Calculated properties

Calculations on CSe2 (P42/mnm) with rev-vdW-DF2 (remark: doubtful) yield a conduction-band effective mass of 1.02 m₀. Calculations on Ba2SiO2S2 (P21/m) with MACE-MPA-0 (machine-learned potential) yield a formation energy of -2.34 eV atom⁻¹. Calculations on Ti5W4Al (P4/mmm) with SevenNet-l3i5 (machine-learned potential) yield a shear modulus (VRH average) of 45.38 GPa, a Hill-averaged Young's modulus of 125.1 GPa, an elastic constant C11 of 230.0 GPa, an elastic constant C12 of 158.3 GPa, an elastic constant C13 of 144.0 GPa and an elastic constant C33 of 199.6 GPa. With DFT-r2SCAN, we obtain for Mn3P (I-4) (-1.6% uniaxial deformation along [001]) a magnetic moment per atom of 2.33 μB per atom. With DFT-HSE06, we obtain for ZrIr2Co (P4/mmm) a cell volume per atom of 14.4 Å³/atom. With DFT-HSE06, we obtain for Pb5S2Se2Te (C2/m) (-1.5% uniaxial deformation along [010]) a cell volume per atom of 29.0 Å³/atom. With DFT (LDA), we obtain for HfNb2Si2C5 (P3m1) (remark: doubtful: it includes the strain energy of another functional's geometry) a formation energy of 0.07 eV atom⁻¹. With DFT-HSE06, we obtain for PbZn4S5 (I-4m2) a calculated minimum direct band gap of 2.419 eV. With AM05, we obtain for B2CO (I-42d) a hole effective mass (harmonic mean over directions) of 0.681 m₀. Calculations on Fe3Pt4Si (I4/mmm) (lattice parameters set to Fe3Co4Si values) with DFT-PBEsol yield an average nearest-neighbor distance ⟨dNN⟩ of 2.397 angstrom and an avg. NN distance at the Pt site (14 neighbors) of 2.571 angstrom. Calculations on UPdSb2 (P4/nmm) (+3% biaxial strain parallel to (001), zero out-of-plane strain) with HSE12s yield a DOS near EF (about ±0.4 eV) of 0.418 states/eV per atom and a largest single-site spin moment (m_max) of 2.060 μB. Experiment gives AlN (2H, P63mc) a band gap of 6.2 eV (direct). Calculations on AlN (P6_3/mmc) with GW (G₀W₀@PBE) yield a calculated band-gap energy of 3.36 eV. With DFT (LDA), we obtain for ScOBr (C2/m) (lattice parameters set to ScOI values) (remark: doubtful) a hole effective mass (harmonic mean over directions) of 1.323 m₀. With SOGGA, we obtain for Sc2IrRuCo4C2 (I4/mmm) a calculated band-gap energy of 0.00 eV. In the lab, CdGa2O4 (Fd-3m) at ambient pressure shows a band gap of 3.5 eV (powder, diffuse reflectance). Calculations on CdGa2O4 spinel (at a pressure of 4 GPa) with B1WC yield a calculated band-gap energy of 3.26 eV. With rSCAN, we obtain for Mo2Cr2C3 (C2/m) a DOS near EF (about ±0.2 eV) of 0.656 states/eV per atom. Calculations on Ti2MnRh2AuGa2 (P-4m2) with DFT-r2SCAN yield a formation energy of -0.59 eV atom⁻¹. Calculations on C2H3P (Cmc21) with PET-OMat-S+D3(BJ) (machine-learned potential) (remark: doubtful: it relaxed to a cell whose proportions differ from the given one's by over 8%) yield a cell volume per atom of 13.0 Å³/atom. With DFT-r2SCAN, we obtain for Co4ZnGa3 (R-3m) a formation energy of -0.14 eV atom⁻¹. As measured, unstrained C4H5BrN2O (P-1) has a volume of 11.53 Å³/atom (293 K, diffraction). Calculations on C4H5BrN2O (P-1) (-2% equibiaxial strain in (001)) with rVV10 yield a cell volume per atom of 10.6 Å³/atom. Calculations on chalcopyrite CdSnP2 (I-42d) (-1% biaxial strain in the (100) plane) with DFT-HSE06 yield a cell volume per atom of 25.2 Å³/atom. Calculations on C4H4As8 (P2_1/c) (at a pressure of 2 GPa) with r²SCAN+D3(BJ) yield a cell length a of 8.735 angstrom, a b-axis lattice constant of 5.973 angstrom, a unit-cell parameter c of 11.82 angstrom, a theoretical density of 4.265 g/cm3, an average nearest-neighbor distance ⟨dNN⟩ of 1.626 angstrom and a d_min(As–first shell) of 1.926 angstrom. With r²SCAN+D3(BJ), we obtain for laitakarite (Bi4Se3) (R-3m) (+2.4% axial strain along [11-20] at fixed cross-section) an average nearest-neighbor distance ⟨dNN⟩ of 2.948 angstrom, a d_min(Bi–first shell) of 2.884 angstrom and a longest center-to-vertex distance in the Bi coordination polyhedron of 3.108 angstrom. Calculations on Mg2Cd2S3Se (Pmm2) with MACE-MPA-0 (machine-learned potential) yield a bulk modulus B of 50 GPa.